orthorhombic scandium niobate in Cmmm, +0.8% axial strain in the [100] direction / LDA / calculated smallest valence-to-conduction band gap at the same k-point 2.075 eV; vs experiment: unstrained ScNbO4 (monoclinic wolframite-type, P2/c): band gap 4.8 eV (powder, UV-vis diffuse reflectance)
orthorhombic tribromofluoromethane in Pnma, under an applied pressure of 1.5 GPa / HSE06+D3(BJ) / calculated smallest valence-to-conduction band gap at the same k-point 4.736 eV
monoclinic SnHf$_2$SSe$_5$ in Cm / optB88-vdW / calculated smallest valence-to-conduction band gap at the same k-point 1.004 eV
orthorhombic SrBa$_3$Ti$_4$O$_{12}$ in Amm2 / HSE06 / calculated smallest valence-to-conduction band gap at the same k-point 3.283 eV
rhombohedral In$_4$AlP$_4$As in R3m, biaxially strained by +2% in the (11$\bar{2}$0) plane / r2SCAN / calculated smallest valence-to-conduction band gap at the same k-point 0.610 eV
BeZn5S5Se in P3m1 / HLE17 / calculated smallest valence-to-conduction band gap at the same k-point 2.827 eV
monoclinic Cd$_3$SbI$_3$ in Pm / PBEsol+SOC / calculated smallest valence-to-conduction band gap at the same k-point 0.648 eV
tetragonal CuAlSiTe$_4$ in I$\bar{4}$ / WC / calculated smallest valence-to-conduction band gap at the same k-point 1.468 eV
orthorhombic ScHfNO$_2$ in I2$_1$2$_1$2$_1$ / TM / calculated smallest valence-to-conduction band gap at the same k-point 2.779 eV
trigonal Cd$_7$MgS$_6$Se$_2$ in P3m1 / HSEsol / calculated smallest valence-to-conduction band gap at the same k-point 1.733 eV
triclinic SnC$_2$N$_2$S$_2$ in P$\bar{1}$ / r2SCAN+rVV10 / calculated smallest valence-to-conduction band gap at the same k-point 2.676 eV; vs experiment: optical gap 3.37 eV (powder, diffuse reflectance)
tetragonal carbon disulfide in P4$_2$/mnm / AK13 / calculated smallest valence-to-conduction band gap at the same k-point 3.563 eV
rhombohedral Cs$_3$K$_2$AuBi$_2$ in R$\bar{3}$m / HSE06 / calculated smallest valence-to-conduction band gap at the same k-point 1.365 eV
monoclinic NaLiV$_2$Se$_3$S in C2/m / SCAN+rVV10 / calculated smallest valence-to-conduction band gap at the same k-point 0.660 eV
triclinic C$_{24}$H$_{15}$F$_6$O$_8$PS$_8$ in P$\bar{1}$ / revM06 (remark: doubtful) / calculated smallest valence-to-conduction band gap at the same k-point 1.214 eV
hexagonal zinc telluride in P6$_4$22 / r2SCANh / calculated smallest valence-to-conduction band gap at the same k-point 1.429 eV; vs experiment: ZnTe (zincblende, F-43m): band gap 2.3 eV